crystal  symmetry  system  method  remark  result  experimental value
La4IrRh3Au2  Cm, #8  uniaxially strained by +2.25% along [100]  HSE  -  volume 23.4 Å³/atom  -
Ti3VO8  Immm, #71  -  GGA-PBEsol  -  average DOS within approximately ±0.4 eV of the Fermi level 0.308 states/eV per atom; spin polarization around the Fermi energy 79.10 %; maximum atom-resolved spin moment 0.831 μB  -
B3Al4As6Bi  Imm2, #44  -  r²SCAN  -  average DOS within approximately ±0.4 eV of the Fermi level 0.113 states/eV per atom  -
LaAgSeSO8  P3m1, #156  ε_biax = -1.2% in the (0001) plane  HSE  -  lattice constant a 5.310 Å; c lattice constant 7.764 Å; ρ 4.254 g cm⁻³; average nearest-neighbor distance 1.709 Å; shortest bond length from S to its first coordination sphere 1.466 Å; longest S bond length in the first coordination shell 1.479 Å  -
Ba2CoPtN  P4/mmm, #123  -  HISS  -  average DOS within approximately ±0.4 eV of the Fermi level 0.051 states/eV per atom; maximum atom-resolved spin moment 1.775 μB  -
CsRbCd2SbAs  Amm2, #38  -  HISS  doubtful: it includes the strain energy of another functional's geometry  relative energy vs. Imm2 ordering -3.323 meV/atom  -
CdHgOTe  P-4, #81  ε_biax = -1.5% in the (001) plane  GGA-PBEsol  -  volume 23.9 Å³/atom  -
In2AlP2Sb  P-3m1, #164  -  r²SCAN  -  volume 21.5 Å³/atom  -
tetragonal YC2  I4/mmm, #139  [100], [001] shear strain component = +5.4%  GGA-PBEsol  -  calculated bandgap energy 0.00 eV  unstrained YC2 (CaC2 type (C11a), body-centred tetragonal, I4/mmm): band gap = 0 eV (a metal, no gap)
ZrGe2Si3N8  Cc, #9  -  r²SCAN  -  calculated bandgap energy 3.46 eV  -
LaYIn2O6  P4/mmm  -  vdW-DF-cx  -  conduction-band effective mass 0.67 m_0  -
YB6  Pm-3m, #221  -  r²SCAN  -  volume 9.8 Å³/atom  -
Y2Pt4PbGa  P-31m, #162  -  GGA-PBEsol  -  average DOS within approximately ±0.4 eV of the Fermi level 0.474 states/eV per atom; relative energy vs. P-3m1 ordering -20.41 meV/atom  -
Ti2ZnGa  P4/mmm, #123  ε_biax = +2.4% in the (001) plane  PET-OMat-S (machine-learned potential)  -  total energy per atom referenced to zero strain 4.153 meV/atom; average in-plane stress (σxx + σyy)/2 (tensile > 0) 2.041 GPa  -
CaSnCl4  C2/m, #12  -  r2SCAN+rVV10  -  volume 28.5 Å³/atom  -
Li3VO4  C2/m, #12  at the lattice parameters of Li3NbO4  HSE  -  calculated smallest valence-to-conduction band gap at the same k-point 2.636 eV  unstrained Li3VO4 (Pmn21): optical gap = 3.87 eV (single crystal, UV-visible transmission edge)
Zr2Te  Cmcm, #63  ε_biax = -1.5% in the (010) plane  HSE  -  average DOS within approximately ±0.2 eV of the Fermi level 0.400 states/eV per atom; total energy per atom referenced to zero strain 6.012 meV/atom; average in-plane stress (σxx + σyy)/2 (tensile > 0) -3.037 GPa  -
Ru2AgCu3  Amm2, #38  -  HSE  without LO-TO splitting  highest optical phonon frequency at Γ 222 1/cm  -
TaMnCoAl  F-43m, #216  -  PET-OMat-S+D3(BJ) (machine-learned potential)  -  formation energy -0.43 eV/atom  -
HfWTi3C5  R3m, #160  P = 2 GPa  GGA-PBEsol  -  calculated bandgap energy 0.00 eV  -
Ca2Au4AgSn3  P-4m2, #115  -  HSE  -  average DOS within approximately ±0.2 eV of the Fermi level 0.351 states/eV per atom  -
ordered GaSe0.5S0.5  Cm, #8  -  rev-vdW-DF2  -  bulk modulus B 25 GPa  -
Ti2Co  I4/mmm, #139  uniaxially strained by -1.2% along [110]  r2SCAN-L  -  net magnetic moment μ 0.15 μB per atom  -
IrRhSn4  P4/mmm  -  SCAN  -  average DOS within approximately ±0.2 eV of the Fermi level 0.362 states/eV per atom  -
Mn5Au  Cmmm, #65  -  MACE-MPA-0 (machine-learned potential)  -  formation energy 0.10 eV/atom  -
NbPt4Se8Te2  P3m1  -  r2SCAN+D3(BJ)  -  lowest Γ-point phonon frequency excluding acoustic modes (imaginary reported as negative) 14.64 1/cm  -
ordered InAs0.25Sb0.75  Pc, #7  -  r²SCAN  -  volume 33.5 Å³/atom  -
Y4Pt4GaSn  P4/mbm, #127  -  OFR2  doubtful: it includes the strain energy of another functional's geometry  formation energy -1.11 eV/atom  -
SrAg2Si2  I4/mmm  +2% biaxial strain in the (001) plane, other dimensions held  PET-OMAD-S (machine-learned potential)  -  total energy per atom referenced to zero strain 7.570 meV/atom; average in-plane stress (σxx + σyy)/2 (tensile > 0) 3.005 GPa  -
Ni5Cu3  Cmmm, #65  -  SevenNet-0 (machine-learned potential)  -  volume 11.2 Å³/atom  -
thortveitite-type In2Ge2O7  C2/m, #12  -3.6% biaxial (100) strain at constant perpendicular cell length  HSE  doubtful: two programs disagree under PBEsol  average nearest-neighbor distance 1.782 Å; shortest bond length from O to its first coordination sphere 1.708 Å; longest O bond length in the first coordination shell 1.726 Å  -
D019 MoCo3  -  ε_biax = -0.5% in the (0001) plane  LDA  -  average DOS within approximately ±0.2 eV of the Fermi level 1.066 states/eV per atom; maximum atom-resolved spin moment 0.000 μB  -